Calculated properties

Within rigid-ion Morse (force field), monoclinic ordered Mg0.5Zn0.5O [Cm, #8] (-3% uniaxial deformation along [100]) is found to have an atomic volume of 11.7 Å3/atom.

Within SevenNet-0 (machine-learned potential), monoclinic NaZn2BO3F2 [C2, #5] (at p = 5 GPa) is found to have an atomic volume of 11.0 Å3/atom.

monoclinic PtNi4Zn5 [C2/m, #12] (+1.5% uniaxial deformation along [100]) was studied in PET-OMat-S (machine-learned potential), where its atomic volume equals 12.7 Å3/atom.

Within PET-OMat-S (machine-learned potential), TiMoGe2Si2 [C2] (+2.4% biaxial strain in the (100) plane) is found to have an atomic volume of 15.3 Å3/atom.

cubic calcium titanate was studied in PBEsol, where its atomic volume equals 11.4 Å3/atom. As measured, CaTiO3 (Pnma) has a volume of 11.18 Å³/atom (298 K, diffraction).

Within PBEsol, hexagonal ordered Ta0.5Nb0.5N [P-6m2, #187] is found to have an atomic volume of 10.6 Å3/atom.

orthorhombic AgCuHgI4 [P222, #16] was studied in PBE, where its atomic volume equals 37.6 Å3/atom.

tetragonal CdSnS2 [P4/nmm, #129] was studied in LDA, where its atomic volume equals 22.3 Å3/atom.